Simulation summary

We ran LAK on Si substituting for Sb in CsSnSb in P63mc (1 in 8) (remark: doubtful: the moment doesn't fit the electron count, so bands are partly filled on this k-mesh) and found that its net magnetic moment of the simulation cell (spin only) is 0.889 μB and its maximum atom-resolved spin moment is 0.108 μB.

When a monoclinic MgCu2In2S5(010) slab in #8 (7.9 Å thick layer) is calculated with HLE16, the calculated band gap E_g is 1.23 eV.

We ran r2SCAN on a rhombohedral Ti2GaC(11-20) slab in #166 (9.1 Å thick layer) and found that its surface energy per unit area is 2.56 J/m².

We ran r2SCAN+rVV10 on cubic ScRhCoIn in #216 and found that its density of states within about 0.4 eV of the Fermi energy is 0.383 states/eV per atom.

When a neutral Sr vacancy (VSr) (12-fold site) in tetragonal BaSr2Zn in #99 (pure-element reservoirs, 32-atom supercell) is calculated with r2SCAN, the formation energy E_f is 0.94 eV.

We ran LDA on the (11-20) surface of Na2SrO2 in P-3m1 (9.4 Å film) and found that its electron affinity (EA) is 1.61 eV.

We ran PET-MAD-S 1.6 (machine-learned potential) on YAgSSe in R-3m and found that its compression modulus is 67 GPa.

We ran r2SCAN on a neutral As interstitial (As_i) in monoclinic InGa5P5As in #8 (pure-element reservoirs, 36-atom supercell) and found that its formation energy E_f is 3.35 eV.

We ran PBEsol on tetragonal CsKTeCl4I2 in #119 and found that its 50th-percentile optical transition energy is 4.504 eV and its ΔE_mix vs. I4/mmm Cs2TeCl4I2 and I4/mmm K2TeCl4I2 is 3.176 meV atom⁻¹.

We ran r2SCAN on the (010) surface of Ga2AlP3 in Cc (5.8 Å film) and found that its ionization potential (IP) is 5.71 eV.

When a hexagonal Hf4GaAsN2(11-20) slab in #187 (6.6 Å thick layer) is calculated with PBEsol, the surface energy per unit area is 1.97 J/m².

We ran HSE06 on a tetragonal Pb3Sn2SeTe4(110) slab in #139 (6.3 Å thick layer) and found that its electron affinity (EA) is 3.33 eV.

When tetragonal La2Ni2Sn in #127 is calculated with PBEsol, the single-crystal elastic constant C33 is 108.5 GPa, the single-crystal elastic constant C44 is 42.54 GPa, the Poisson's ratio (Hill) is 0.326, the longitudinal wave velocity of the polycrystalline aggregate is 3.903 km/s, the transverse elastic wave velocity in the polycrystal is 1.983 km/s and the elastic Debye temperature θ_D is 237.9 K.

When a monoclinic CsH2N(110) slab in #11 (9.6 Å thick layer) is calculated with LDA, the ionization potential (IP) is 2.96 eV.

We ran PBEsol on orthorhombic TiNbAl3Pt3 in #25 and found that its atomic volume is 15.3 Å^3/atom.

When a neutral Rh vacancy (VRh) (site 3 of 3) in tetragonal Rh5Pt2 in #139 (periodic cell with 35 atoms) is calculated with PBEsol, the density of states within about 0.4 eV of the Fermi energy is 1.425 states/eV per atom.

When the (10-11) surface of IrRh4 in R-3m (9.3 Å film) is calculated with N12 (remark: doubtful: it includes the strain energy of another functional's geometry), the surface energy per unit area is 2.69 J/m².

When monoclinic NiAgSe3 in #12 is calculated with PBEsol (remark: without LO-TO splitting), the highest phonon wavenumber at q = 0 (without LO–TO splitting) is 250 cm^-1.

We ran PBEsol on Cu substituting for Ge in FeGe2 in I4/mcm (1 in 16) and found that its density of states within about 0.4 eV of the Fermi energy is 0.533 states/eV per atom, its spin polarization near E_F is -24.57 %, its net magnetic moment of the simulation cell (spin only) is 9.272 μB and its maximum atom-resolved spin moment is 1.305 μB.

We ran SevenNet-0 (machine-learned potential) on a hexagonal Hf6GaP2(10-10) slab in #189 (12.3 Å thick layer) and found that its surface energy per unit area is 1.57 J/m².

We ran HSE06 on orthorhombic AuSn in #62 and found that its density of states within about 0.2 eV of the Fermi energy is 0.399 states/eV per atom.

We ran TM on a tetragonal Hg2SiTe4(101) slab in #121 (16.7 Å thick layer) (remark: doubtful: it includes the strain energy of another functional's geometry) and found that its surface energy per unit area is 0.18 J/m².

When a monoclinic Fe5C2(001) slab in #15 (12.2 Å thick layer) is calculated with PBEsol+DMFT, the maximum long-time d-shell magnetic moment in the paramagnetic phase is 2.321 μB and the highest instantaneous on-site magnetic moment of the d electrons is 2.648 μB.

We ran r2SCAN on a Nb atom occupying a Hf lattice site (NbHf) in a sheet of HfSHBr (site fraction 1/9) (remark: doubtful) and found that its work function φ is 5.30 eV.

When a monoclinic NiAuSn3(001) slab in #14 (8.4 Å thick layer) is calculated with r2SCAN, the surface energy per unit area is 0.47 J/m².

We ran HSE06 on a tetragonal NaPrO2(001) slab in #141 (5.4 Å thick layer) and found that its total magnetic moment per atom is 0.50 μB/atom.

Experimentally, Bi2OS2 (tetragonal layered, CeOBiS2 type, P4/nmm) has a band gap of 0.99 eV (powder, diffuse reflectance). We ran r2SCAN on monoclinic Bi2OS2 in #12 and found that its calculated band gap E_g is 1.71 eV.

We ran HSE06+D3 on a sheet of SiSbSe3 in R-3 (2 layers) and found that its cleaving energy is 0.21 J/m².

When a neutral Br vacancy (VBr) (5-fold site) in orthorhombic Na2SnBr4 in #65 (pure-element reservoirs, 28-atom supercell) is calculated with SevenNet-l3i5 (machine-learned potential), the formation energy E_f is 2.08 eV.

When orthorhombic Y5AgZn2 in #69 is calculated with OFR2, the density of states within about 0.4 eV of the Fermi energy is 1.145 states/eV per atom.

When a sheet of NbMoS3Se in Pm (4 layers) is calculated with r2SCAN, the density of states within about 0.2 eV of the Fermi energy is 0.522 states/eV per atom.

When a rhombohedral BaSrBiAt(11-20) slab in #160 (7.5 Å thick layer) is calculated with sX-LDA, the calculated band gap E_g is 0.44 eV.